V-Cr-Ru compound V6CrRu (Cmmm, orthorhombic), at p = 10 GPa; DFT (PBEsol); volume 12.1 A^3/atom
Mo2VReTe8 (Imm2), +2% biaxial strain in the (010) plane; rev-vdW-DF2; average of the two in-plane principal stresses (tension taken as positive) 2.758 GPa
Mn6S3SeTe2 (Cm, monoclinic); HSE06 hybrid DFT; largest local spin magnetic moment μ_spin 4.557 μ_B
Mo-Rh-Cu compound Mo3Rh2Cu3 (R32, rhombohedral); HSE06 hybrid DFT; theoretical energy gap 0.00 eV
hafnium silicide (Hf2Si) (P-62m, hexagonal); BEEF-vdW; theoretical energy gap 0.00 eV
scheelite-type CaMoO4 (I4_1/a, tetragonal), under biaxial strain of +1.6% in the (100) plane; HSE06 hybrid DFT; volume 13.4 A^3/atom [experimental value: unstrained CaMoO4 (I41/a): volume = 12.99 Å³/atom (298 K, diffraction)]
barium bismuth iodide (Ba4BiI5) (Immm, orthorhombic); WC (remark: doubtful: the differences between the cells may be largely numerical noise or rounding); electron band mass 0.36 m₀
K2LaYO4 (P2/m); SCAN0; theoretical direct gap Eg,dir 6.103 eV; 50th-percentile optical transition energy 11.74 eV
Y-Pd-Al compound YPd5Al4 (P4/mmm, tetragonal), -0.75% axial strain in the [100] direction; r2SCAN+SOC (remark: doubtful: the k-mesh, or the interpolation on it, may be too coarse); energy difference ΔE with respect to the unstrained lattice 0.332 meV/atom; applied uniaxial stress (σ > 0 for tension) -0.949 GPa
Ru2RhAgAl6 (Amm2); DFT (PBEsol); formation energy per atom -0.58 eV per atom
Ca-Ag compound CaAg2 (P6/mmm, hexagonal); PBEsol+D3(BJ) (remark: doubtful: it relaxed to a cell whose proportions differ from the given one's by over 8%); lowest zone-center optical phonon frequency (negative if imaginary) 51.65 cm-1
Pu-Ni compound PuNi3 (Pm-3m, cubic); DFT (PBEsol) (remark: doubtful); N(E) within ~0.2 eV of EF 2.809 states/eV per atom; spin polarization near the Fermi level 96.60 %; largest local spin magnetic moment μ_spin 4.411 μ_B
K2H4CoTe2O10 (P-1); DFT (PBEsol) (remark: doubtful); largest local spin magnetic moment μ_spin 0.768 μ_B; 50th-percentile optical transition energy 1.260 eV
barium gold silicide (BaAu2Si) (P6_3/mmc, hexagonal); HSE06 hybrid DFT; N(E) within ~0.2 eV of EF 0.343 states/eV per atom
Sc-Rh-Cu-In compound Sc4RhCu2In (R-3m, rhombohedral), at p = 16 GPa; r2SCAN meta-GGA; N(E) within ~0.2 eV of EF 0.560 states/eV per atom
Ca-Pt-Sn compound CaPtSn (P2_13, cubic); DFT-LDA; N(E) within ~0.4 eV of EF 0.519 states/eV per atom